Computed values

Within PET-OMat-S+D3(BJ) (machine-learned potential), Ga3In2Sb5 (I-4m2, #119) (remark: without LO-TO splitting) is found to have a highest-frequency Γ mode without LO–TO splitting of 215 cm-1.
Mo2S3Se (P-3m1, #164) ((0001)-plane biaxial strain: +2%) was studied in HSE06@PBE, where its computed minimum direct energy gap equals 1.955 eV.
Within PBEsol, Ga5P3As2 (R3m, #160) (+1% [0001] uniaxial strain) is found to have a lattice constant a of 3.900 Å, a c-axis length of 48.33 Å, a ρ of 4.628 g/cm3, an avg. NN distance r_NN of 2.385 Å, a minimum first-shell distance around P of 2.366 Å and a longest P–neighbour distance in the first coordination sphere of 2.382 Å.
As measured, SiC (F-43m) has a volume of 10.35 Å³/atom (diffraction). 3C-SiC (F-43m) was studied in Tersoff (force field), where its average volume per atom equals 9.8 Å³/atom.
Within PBE+D3(BJ), PtSSe (P3m1, #156) (P3m1 atomic arrangement with 38% mixed pairs) is found to have a ρ of 8.585 g/cm3, an avg. NN distance r_NN of 2.444 Å, a lattice constant a of 3.643 Å and a c-axis length of 20.61 Å.
TiSi3O8 (P3m1, #156) ((10-10)-plane biaxial strain: +1.5%) was studied in optB88-vdW (remark: doubtful), where its electron effective mass m* equals 5.04 m0.
Within PBE, NbZrGeSi (R3m, #160) is found to have an average volume per atom of 18.7 Å³/atom.
Within PBEsol, TaBa2ScO6 (Pmm2, #25) is found to have a lattice constant a of 4.084 Å, a unit cell dimension b of 8.274 Å, a c-axis length of 4.091 Å, a ρ of 7.167 g/cm3 and an avg. NN distance r_NN of 2.155 Å.
Cu2Ru (Fm-3m, #225) was studied in PBE, where its net magnetic moment μ equals 0.57 μB/atom.
Within PBE, AuNi (P4/mmm, #123) (spin-unpolarized) is found to have an average volume per atom of 14.3 Å³/atom.
Within PBEsol, Sn2Ag3Ni3 (Pm, #6) is found to have a minimum first-shell distance around Ni of 2.505 Å and a longest Ni–neighbour distance in the first coordination sphere of 2.984 Å.
wurtzite AlP (P63mc, #186) (+2% biaxial strain in (0001), no Poisson relaxation) was studied in revPBE+D3(BJ) (remark: without LO-TO splitting), where its highest-frequency Γ mode without LO–TO splitting equals 429 cm-1.
Measurements on TlF (Pma2) find a volume of 21.63 Å³/atom (diffraction). TlF (Fm-3m, #225) was studied in revPBE, where its average volume per atom equals 24.6 Å³/atom.
SnGe5N8 (Pm, #6) ((001)-plane biaxial strain: -3.6%) was studied in PET-MAD-S 1.6 (machine-learned potential), where its average volume per atom equals 12.4 Å³/atom.
orthorhombic MoGe2 (+1.2% [100] uniaxial strain) was studied in r2SCAN, where its DOS near E_F (about ±0.4 eV) equals 0.127 states/eV per atom.
Measurements on SiO2 (P3121) find a volume of 12.62 Å³/atom (diffraction). SiO2 (I41/amd, #141) was studied in PBE, where its average volume per atom equals 8.8 Å³/atom.
Within PET-OMat-S (machine-learned potential), ZnCdO2 (R3m, #160) (+2% [0001] uniaxial strain) is found to have a lowest optical-branch frequency at the BZ center (negative for an imaginary mode) of 67.77 cm-1.
Within MACE-MPA-0 (machine-learned potential), HfGeSi4N8 (Pm, #6) (+0.75% [010] uniaxial strain) is found to have an elastic strain energy of 0.694 meV per atom and a uniaxial normal stress (compression negative) of 2.477 GPa.
Within LDA, Sn4Ge4Se7Te (Pm, #6) (remark: doubtful: it includes the strain energy of another functional's geometry) is found to have an enthalpy of formation of -0.25 eV atom⁻¹.
Ni2IrCoSi4 (Pm, #6) was studied in LDA (remark: doubtful: it includes the strain energy of another functional's geometry), where its enthalpy of formation equals -0.62 eV atom⁻¹.
Al4In3P3As4 (R3m, #160) (+1.6% biaxial strain in (0001), no Poisson relaxation) was studied in PBEsol, where its directional harmonic mean hole mass ⟨1/m_h*⟩⁻¹ equals 0.208 m0, its elastic strain energy equals 6.171 meV per atom and its average in-plane normal stress (+ tensile, − compressive) equals 2.518 GPa.
Within r2SCAN, AlSc2Y3N6 (Cm, #8) is found to have a computed minimum direct energy gap of 1.169 eV.
When VPO5 (phase not stated) is measured, the formation enthalpy is -1658.5 kJ/mol (298 K). Within PBE, epsilon-VPO5 (Cc) (remark: doubtful: it includes the strain energy of another functional's geometry) is found to have an enthalpy of formation of -2.15 eV atom⁻¹.
Within AM05, ScInN2 (R-3m) is found to have a directional harmonic mean hole mass ⟨1/m_h*⟩⁻¹ of 0.406 m0.